Computed values

BiS2 (bismuth disulfide) in C2/m, #12
functional: r2SCAN
volume: 25.0 Å³ per atom

CClN in Pmmn, #59
functional: SevenNet-l3i5+D3(BJ) (machine-learned potential)
remark: doubtful: it relaxed to a cell whose proportions differ from the given one's by over 8%
volume: 18.9 Å³ per atom
observed: volume 21.63 Å³/atom (diffraction)

Ba2In5Al3 in P-4m2, #115, (001)-plane biaxial strain: -0.75%
functional: MACE-MPA-0 (machine-learned potential)
volume: 27.9 Å³ per atom

C5H7N3O3 in P2_1/c, #14, under 2 GPa
functional: r²SCAN+D3(BJ)
volume: 8.2 Å³ per atom
observed: C5H7N3O3 (P21/c) at ambient pressure: volume 9.42 Å³/atom (90 K, diffraction)

MgTa2S4 in Imm2, #44, under 8 GPa
functional: r2SCAN
volume: 17.1 Å³ per atom

MnNi5 in P-62m, #189
functional: MEAM (force field)
volume: 11.2 Å³ per atom

V2Al in Cmcm, #63
functional: AM05
volume: 13.7 Å³ per atom

BaPbNCl in Pmm2, #25
functional: rVV10
volume: 27.7 Å³ per atom

9R-barium ruthenate, (0001)-plane biaxial strain: +1%
functional: SevenNet-0 (machine-learned potential)
volume: 14.5 Å³ per atom
observed: unstrained BaRuO3 (R-3m): volume 13.78 Å³/atom (diffraction)

Ni3Pt4Cu in P4/mmm, #123, +2% [001] uniaxial strain
functional: HSE06
remark: doubtful
volume: 13.7 Å³ per atom

InBSbAs in Pmm2, #25
functional: PET-OMat-S (machine-learned potential)
volume: 23.5 Å³ per atom

GaGeSb in P-3m1, #164
functional: PET-MAD-S 1.6 (machine-learned potential)
volume: 27.2 Å³ per atom